Task: estimate the r2SCAN meta-GGA result for PdNiZn2 (Pmmm) (+1.2% shear strain between [100] and [001]).
Answer: calculated band gap 0.00 eV

Q: What does rSCAN give for VS (Cmcm)?
A: The calculated band gap is 0.00 eV.

Q: What does HSE06 hybrid DFT give for orthorhombic GeSiO₄ (Imm2) (at 7.5 GPa)?
A: The calculated band gap is 6.19 eV.

Task: estimate the GW (G₀W₀@LDA) result for rhombohedral BaTiO3 (R3m).
Answer: calculated band gap 4.34 eV
When BaTiO3 (perovskite, P4mm) is measured, the band gap is 3.3 eV (approximate).

Task: estimate the DFT-LDA result for rhombohedral Rh₄PbAs (R3̄m).
Answer: calculated band gap 0.00 eV

Task: estimate the PW91 result for monoclinic Ta₂WTiO₈ (Pm).
Answer: calculated band gap 0.00 eV

Q: What does HSE06 hybrid DFT give for 4H-ZnS?
A: The calculated band gap is 3.52 eV.
Experimentally, it has a band gap of 3.85 eV (4H).

Q: What does WC give for InBAlN3 (P21) (-2.4% uniaxial strain along [010])?
A: The calculated band gap is 2.43 eV.

Task: estimate the DFT (PBEsol) result for 3R-InAgO₂.
Answer: calculated band gap 0.26 eV
Experimentally, InAgO2 (R-3m) has an optical gap of 2.1 eV (from a Tauc plot, at an unstated temperature, by diffuse reflectance, on a powder).

Task: estimate the DFT (PBEsol) result for TiO₂(B) (+3.6% uniaxial strain along [010]).
Answer: calculated band gap 2.58 eV
In the lab, TiO2 (TiO2 (B), C2/m) shows a band gap of 3.0 eV (n-type).

Q: What does PBE0@PBE give for SrCdF4 (R-3m) (at 8 GPa)?
A: The calculated band gap is 7.39 eV.

Q: What does PBEsol+D3 give for rhombohedral Hg₅S₃Te₂ (R3m)?
A: The calculated band gap is 0.00 eV.

Task: estimate the HSE06 hybrid DFT result for CuBiCl4 (Cmmm).
Answer: calculated band gap 2.19 eV

Task: estimate the rVV10 result for monoclinic ZrSnS₄ (P2/m) (-2% uniaxial strain along [001]).
Answer: calculated band gap 0.00 eV

Task: estimate the DFT (PBE) result for ZnCo3C (Pm-3m) (on the lattice of MgCo3C).
Answer: calculated band gap 0.00 eV

Q: What does r2SCAN meta-GGA give for tetragonal Ba₂ZrTiO₆ (P4/mmm)?
A: The calculated band gap is 2.22 eV.
When Ba2ZrTiO6 (alloy, Pm-3m) is measured, the band gap is 3.3 eV (diffuse reflectance).

Q: What does DFT-LDA give for Ba3Ca3GaBiO2 (P-4m2)?
A: The calculated band gap is 0.00 eV.

Task: estimate the HSE06 hybrid DFT result for wurtzite InN.
Answer: calculated band gap 0.73 eV
Experiment gives InN (P63mc) a band gap of 0.68 eV (300 K, direct).

Task: estimate the DFT (PBE) result for rhombohedral Li₃Fe₃NbO₈ (R3̄m) (+0.75% uniaxial strain along [0001]).
Answer: calculated band gap 0.00 eV

Q: What does HSE06@PBE give for trigonal CsRbZrF₆ (P3̄m1) (-1.5% uniaxial strain along [1-100])?
A: The calculated band gap is 9.57 eV.

Task: estimate the HSE03 result for orthorhombic In₂Ga₂PSb₃ (Amm2) (+0.8% biaxial strain in the (001) plane).
Answer: calculated band gap 0.00 eV

Task: estimate the HSE06 hybrid DFT result for a free-standing 2D crystal of GeBiSbTe₄ (remark: doubtful: the step to a band edge, which was taken from another method's bands, may not hold here).
Answer: calculated band gap 0.64 eV

Q: What does HSE06@PBE give for tetragonal Hf₃ZrO₈ (I4̄2m) (+2% uniaxial strain along [001])?
A: The calculated band gap is 6.47 eV.

Task: estimate the PBE0@PBE result for monoclinic ZrO₂ (C2/m).
Answer: calculated band gap 7.12 eV
As measured, ZrO2 (phase not stated) has a band gap of 5.8 eV.